Calculated properties

As measured, CuAlS2 (I-42d) has a volume of 18.57 Å³/atom (diffraction). With r²SCAN, we obtain for chalcopyrite copper aluminium disulphide a volume per atom of 18 A^3/atom.

With r²SCAN, we obtain for PtScSi (space group Pnma, #62) a volume per atom of 17 A^3/atom.

Measurements on NbN (Fm-3m) find a volume of 10.50 Å³/atom (diffraction). With r²SCAN, we obtain for ε-niobium(III) nitride a volume per atom of 11 A^3/atom.

With r2SCAN+rVV10, we obtain for AgBrCl (space group C2/m) a volume per atom of 27 A^3/atom.

Calculations on CsO₄TlW (space group C2/m, #12) with r²SCAN yield a volume per atom of 24 A^3/atom.

In the lab, LiF (Fm-3m) shows a volume of 8.17 Å³/atom (diffraction). With r²SCAN, we obtain for zinc-blende LiF (space group F-43m) a volume per atom of 10 A^3/atom.

Calculations on Mg3AuGa2Al3 (space group P-62m) with r²SCAN yield a volume per atom of 18 A^3/atom.

Measurements on Tl4V2O7 (P-3m1) find a volume of 18.17 Å³/atom (293 K, diffraction). With r²SCAN, we obtain for thallium pyrovanadate (Tl₄V₂O₇) (space group P3̄m1, #164) a volume per atom of 18 A^3/atom.

Experiment gives SnCl2 (Pnma) a volume of 26.49 Å³/atom (diffraction). With r2SCAN+rVV10, we obtain for tin dichloride (SnCl₂) (space group P3̄m1, #164) a volume per atom of 30 A^3/atom.

Calculations on As₂GeLu₃Ru₃ (space group P3m1, #156) with r²SCAN yield a volume per atom of 21 A^3/atom.

Calculations on AlNaTe₂ (space group I4̄2d, #122) with r²SCAN yield a volume per atom of 34 A^3/atom.

With r²SCAN, we obtain for Bi₂Cd₂LiRb (space group P3̄m1, #164) a volume per atom of 32 A^3/atom.

With r2SCAN+rVV10, we obtain for Pb2GeCl6 (space group P21/c) a volume per atom of 26 A^3/atom.

Calculations on HgKSbSe₃ (space group P2₁3, #198) with r2SCAN+rVV10 yield a volume per atom of 35 A^3/atom.

Calculations on CsPbSb (space group Imm2, #44) with r2SCAN+rVV10 yield a volume per atom of 41 A^3/atom.

With rev-vdW-DF2, we obtain for BrFOSn₂ (space group C2/m, #12) a volume per atom of 24 A^3/atom.